tetragonal TiZr₂HfO₈ (I4̄2m), -1% equibiaxial strain in (001) by DFT-PBEsol => calculated energy band gap 3.50 eV
rhombohedral Si₃C (R3m) by DFT-r2SCAN (remark: doubtful: the k-mesh, or the interpolation on it, may be too coarse) => lattice parameter along the a axis 3.405 Å, unit cell dimension c 17.58 Å, calculated density 2.717 g/cm^3
PdInBi (P63mc) by PET-OMat-S (machine-learned potential) => ΔHf -0.22 eV/atom
dolomite MgCaC₂O₆ (R3̄) by DFT-r2SCAN => frequency of the lowest Γ-point optical mode (negative values denote imaginary frequencies) 154.3 1/cm, average κL at 300 K 7.685 W/mK, basal-plane (⊥ c) lattice thermal conductivity at T = 300 K 8.144 W/mK, lattice thermal conductivity κL along c at 300 K 6.767 W/mK, isotopically pure lattice thermal conductivity κ_pure at 300 K, averaged over x, y and z 7.737 W/mK; vs experiment: thermal conductivity 4.72 W/(m K) (polycrystal, 300 K, steady-state longitudinal heat flow), thermal conductivity 4.7 W/(m K) (dolomite, single crystal, in the basal plane, 298 K), thermal conductivity 4.3 W/(m K) (dolomite, single crystal, along c, 298 K)
2H-Si₀.₅Ge₀.₅, +2.4% [112̄0]/[0001] shear strain by PET-OMat-S (machine-learned potential) => frequency of the lowest Γ-point optical mode (negative values denote imaginary frequencies) 72.94 1/cm
orthorhombic CuNaRb₃I₅ (Imm2) by MACE-MPA-0 (machine-learned potential) => ΔHf -1.25 eV/atom
monoclinic Ag₄C₂SO₅ (Pm) by HSEsol (remark: doubtful) => orientationally averaged effective hole mass (harmonic average) 0.901 m₀
tetragonal LiSbTe₂ (P4mm) by DFT-HSE06 => ΔHf -0.48 eV/atom